Pb2MnI6 (P-31m); hybrid DFT (HSE06); magnetic moment per atom 0.6 μB per atom
VF2Cl2 (P2/c), under 1.5 GPa; DFT (r2SCAN); magnetic moment per atom 0.2 μB per atom
NbMoSeTe3 (P3m1), +1.5% equibiaxial strain in (0001); rMGGAC (remark: doubtful: the run may have ended in a false, metastable or unconverged electronic or spin state); magnetic moment per atom 0.0 μB per atom
MgPt2Ni (C2/m); hybrid DFT (HSE06); magnetic moment per atom 0.4 μB per atom
Co4Ni (Immm), +1.2% equibiaxial strain in (100); DFT-LDA; magnetic moment per atom 1.4 μB per atom
CoMo3 (Immm), +1% uniaxial strain along [001]; DFT (PBEsol); magnetic moment per atom 0.3 μB per atom
CrRh4 (I4/m), -0.5% uniaxial strain along [100]; AM05+SOC; magnetic moment per atom 0.3 μB per atom
FeSnF6 (R-3); DFT (PBEsol); magnetic moment per atom 0.5 μB per atom
PdPtNi8 (P4/m); DFT-LDA; magnetic moment per atom 0.6 μB per atom
Ag2MnSnSe4 (I-42m), on the lattice of Ag2CdSnSe4; hybrid DFT (HSE06); magnetic moment per atom 0.6 μB per atom
MnMoCo2 (P4/mmm); SOGGA; magnetic moment per atom 0.3 μB per atom
Cs2KMoBrF5 (I4mm), -1.5% equibiaxial strain in (001); DFT (r2SCAN); magnetic moment per atom 0.3 μB per atom
Rh2CoSb (I4/mmm); DFT (r2SCAN); magnetic moment per atom 0.6 μB per atom; vs experimental value: saturation moment per atom = 0.65 μB (tetragonal D0_22 Heusler, single crystal, 2 K, magnetometry)
MnCoNi10 (C2/m); SOGGA; magnetic moment per atom 0.9 μB per atom
FePdPt2 (P4/mmm); hybrid DFT (HSE06); magnetic moment per atom 1.3 μB per atom
Ta2AlCo5 (C222), uniaxial strain ε = -1.2% along [100]; DFT-LDA; magnetic moment per atom 0.2 μB per atom
WRuCoPt (Pmmm); hybrid DFT (HSE06); magnetic moment per atom 0.4 μB per atom
CrF3 (R-3c); HISS; magnetic moment per atom 0.8 μB per atom
FeMnNi (I4mm); PBEsol+SOC (remark: doubtful); magnetic moment per atom 0.2 μB per atom
LaFe2Ga2 (I4/mmm); hybrid DFT (HSE06); magnetic moment per atom 1.2 μB per atom
MnGa2Se4 (I-4), -3.6% equibiaxial strain in (001); hybrid DFT (HSE06); magnetic moment per atom 0.7 μB per atom
FeGe2 (I4/mcm), -2.4% [001] uniaxial strain, lateral dimensions fixed; PBEsol+SOC; magnetic moment per atom 0.4 μB per atom
CuV2O6 (P-1), uniaxial strain ε = -0.5% along [001]; r2SCAN+rVV10; magnetic moment per atom 0.1 μB per atom
LiTlMoF6 (P312); PBEsol+SOC; magnetic moment per atom 0.2 μB per atom
MoAlO4 (Cmmm), constrained to the MoInO4 lattice; MGGAC; magnetic moment per atom 0.2 μB per atom
YbNi4Zn (F-43m); hybrid DFT (HSE06) (remark: doubtful); magnetic moment per atom 0.2 μB per atom
EuAgSF (P4/nmm); DFT (r2SCAN); magnetic moment per atom 1.7 μB per atom
CsNaMoCl6 (P312), +1.2% equibiaxial strain in (0001); DFT-LDA; magnetic moment per atom 0.2 μB per atom
Mn2InGa2 (Cmmm); BEEF-vdW (remark: not the ground state); magnetic moment per atom 1.4 μB per atom
MnSnAl (P42/mmc); AM05; magnetic moment per atom 0.5 μB per atom
Ni2Ag3 (R-3m); AM05 (remark: doubtful); magnetic moment per atom 0.1 μB per atom
V4TiO8 (C2/m), constrained to the Al4TiO8 lattice; DFT (r2SCAN); magnetic moment per atom 0.6 μB per atom